Computed values

At the rVV10 level, rhombohedral La2MnNiO6 (R-3) shows a magnetization M of 0.50 μB/atom. Measurements on La2MnNiO6 (P21/c) find a saturation moment per atom of 0.424 μB (polycrystal, magnetisation at 5 K and 5 T). According to DFT-r2SCAN, BaZn₂Sb (P4mm) has a cell volume per atom of 29.1 Å3/atom. At the AM05 level, WSiO₄ (I4₁md) shows a calculated bandgap energy of 0.35 eV. At the optPBE-vdW level, AlSnTe3 (P-31m) shows a hole effective mass mh* harmonically averaged over directions of 0.550 m0, a shear modulus (VRH average) of 7.80 GPa, a polycrystalline Young's modulus (Hill) of 20.92 GPa, a C11 of 71.30 GPa and a C12 of 25.21 GPa. According to DFT-HSE06, sodium lanthanum titanate (R3) has a lowest ω_opt(Γ) (< 0 if imaginary) of 38.75 1/cm. According to DFT-r2SCAN, Bi₂Sn₃As₆ (R3m) has an E_form of 0.00 eV per atom. At the DFT-r2SCAN level, Mg4BiSbN6 (Cm) shows a cell volume per atom of 14.0 Å3/atom. According to DFT-HSE06, CaMgPH (R3̄m) ((112̄0) in-plane biaxial strain of +1%) has a calculated lowest direct band-gap energy E_dir of 3.117 eV, a ΔE vs. the undeformed cell of 1.216 meV per atom and an average in-plane stress (σxx + σyy)/2 (tensile > 0) of 1.036 GPa. At the GAM level, MgZrNi2 (P4/mmm) shows a product of resistivity and electron mean free path, averaged over directions of 9.156 10⁻¹⁶ Ω m², an in-plane ρ0 × λ (⊥ c) of 9.938 10⁻¹⁶ Ω m², a ρλ along the c-axis of 7.911 10⁻¹⁶ Ω m², a VRH Poisson's ratio of 0.285, a longitudinal sound speed in the polycrystalline material of 5.086 km s⁻¹ and a transverse sound velocity vt of the polycrystalline aggregate of 2.789 km s⁻¹. At the HISS level, Zr₅Te (Cmmm) (P = 8 GPa) shows a calculated bandgap energy of 0.00 eV. According to DFT-PBEsol, HgTe (F-43m) (+2% uniaxial strain along [111]) (remark: without LO-TO splitting) has a highest phonon wavenumber at q = 0 (without LO–TO splitting) of 108 1/cm. Experiment gives HgTe (zinc blende, F-43m) a highest zone-centre phonon of 116 cm⁻¹ (film, 1.5 K, resonant Raman scattering). According to DFT-PBEsol, In₄AsBi₃ (R3m) has a calculated bandgap energy of 0.00 eV.